Simulation summary

Formula	Space group	Case	Method	Remark	Result	measured
NaZnAs	P4/nmm	+2.25% biaxial strain in the (001) plane	PBEsol	-	average volume per atom 20.6 Å³ per atom	-
In3AlGa2P3As3	P31m	-1% biaxial strain in the (0001) plane	PET-OMAD-S (machine-learned potential)	-	average volume per atom 23.7 Å³ per atom	-
tetragonal Bi2O2Se	I4/mmm	-	PBEsol	doubtful: it includes the strain energy of another functional's geometry	heat of formation -1.01 eV per atom	formation enthalpy = -437.7 kJ/mol (298 K, temperature dependence of measured decomposition pressure)
PbGeSi	Imma	-	PBEsol	-	N(E) within ~0.2 eV of E_F 0.332 states/eV per atom	-
hexagonal MoVS2Se2	P-6m2	-	PBE+D3(BJ)	-	length of lattice vector a 3.217 Å; lattice parameter c 12.01 Å; volumetric mass density 5.692 g/cm^3; avg. NN distance r_NN 2.438 Å; shortest Mo–neighbor distance in the first coordination shell 2.513 Å; distance from molybdenum to the furthest atom in its first coordination sphere 2.513 Å	-
tetragonal BiScAl2O6	I-42m	at 8 GPa	HSE06	-	calculated E_g 3.83 eV	-
InAlP2	Pmc21	-	PBEsol	-	heat of formation -0.39 eV per atom	-
MoS2	-	free-standing 2D crystal	r²SCAN	-	ionisation energy 6.09 eV	-